[PBEsol] ScBaGeH in P-6m2 (remark: without LO-TO splitting): highest optical phonon frequency at Γ = 738 cm^-1
[PBEsol] MoWGe₂Si₂ in P4mm (remark: without LO-TO splitting): highest optical phonon frequency at Γ = 376 cm^-1
[MACE-MPA-0 (machine-learned potential)] SrGaSnH in P3m1, -0.8% biaxial strain in the (0001) plane (remark: without LO-TO splitting): highest optical phonon frequency at Γ = 1126 cm^-1
[PBEsol] anatase TiO₂, (110) biaxial strain, ε = +3% (remark: without LO-TO splitting): highest optical phonon frequency at Γ = 624 cm^-1 [measured: unstrained TiO2 (anatase, I41/amd): highest zone-centre phonon 639 cm⁻¹ (powder, Raman)]
[PBEsol] VTi₂CN₂ in I4mm (remark: without LO-TO splitting): highest optical phonon frequency at Γ = 668 cm^-1
[SevenNet-0 (machine-learned potential)] VHfGe₂ in P4/mmm (remark: not the ground state; without LO-TO splitting): highest optical phonon frequency at Γ = 267 cm^-1
[r2SCAN] Mo₂SiP in P-6m2 (remark: without LO-TO splitting): highest optical phonon frequency at Γ = 445 cm^-1
[PET-OMat-S (machine-learned potential)] WTiN in I4₁md (remark: without LO-TO splitting): highest optical phonon frequency at Γ = 628 cm^-1
[PBEsol] beta-AgLi in Pm-3m, (110) biaxial strain, ε = +1% (remark: without LO-TO splitting): highest optical phonon frequency at Γ = 346 cm^-1
[PET-OMAD-S (machine-learned potential)] rock-salt RbF in Fm-3m (remark: without LO-TO splitting): highest optical phonon frequency at Γ = 146 cm^-1 [measured: highest zone-centre phonon 156 cm⁻¹ (far-infrared reflection)]
[SevenNet-0 (machine-learned potential)] ordered MoGe₀.₅Si₀.₅ in Fm-3m (remark: without LO-TO splitting): highest optical phonon frequency at Γ = 257 cm^-1
[PET-OMat-S (machine-learned potential)] rock-salt LaS, (001) biaxial strain, ε = -2.4% (remark: without LO-TO splitting): highest optical phonon frequency at Γ = 285 cm^-1
[PET-OMAD-S (machine-learned potential)] C15 Ir₂Ca in Fd-3m (remark: without LO-TO splitting): highest optical phonon frequency at Γ = 229 cm^-1
[PET-OMAD-S (machine-learned potential)] B1 NaF (remark: without LO-TO splitting): highest optical phonon frequency at Γ = 236 cm^-1 [measured: highest zone-centre phonon 250.5 cm⁻¹]
[PBEsol] half-Heusler SnPdHf (remark: without LO-TO splitting): highest optical phonon frequency at Γ = 193 cm^-1
[PBEsol] CdGeN2 in R3m (remark: without LO-TO splitting): highest optical phonon frequency at Γ = 814 cm^-1